Measurements on CoAl (Pm-3m) find a Debye temperature of 630 K (calorimetric, adiabatic low-temperature calorimetry).
Task: estimate the r²SCAN result for B2 CoAl.
Answer: C44 164.0 GPa, Poisson's ratio νH in the Hill approximation 0.230, longitudinal wave velocity of the polycrystalline aggregate 7.749 km/s, polycrystalline transverse sound velocity 4.587 km/s and θD from elastic constants 673.7 K

Q: What does GGA-PBE give for cubic InSn in Pm-3m?
A: The density of states N(E) averaged over approximately EF ± 0.2 eV is 0.511 states/eV per atom and the Fermi-surface average of vF is 13.36 10⁵ m/s.

Q: What does GGA-PBEsol give for orthorhombic TiTaO4 in Cmmm (at 2.5 GPa)?
A: The a is 6.602 Å, the unit-cell parameter b is 6.727 Å, the lattice constant c is 2.975 Å, the mass density is 7.361 g/cm^3, the mean distance to the closest neighbouring atom is 1.989 Å and the shortest center-to-vertex distance in the O coordination polyhedron is 1.982 Å.

Measurements on RbBr (Fm-3m) find a band gap of 7.2 eV (NaCl structure).
Task: estimate the GW (G0W0@PBE) result for rock-salt RbBr.
Answer: calculated band gap 6.75 eV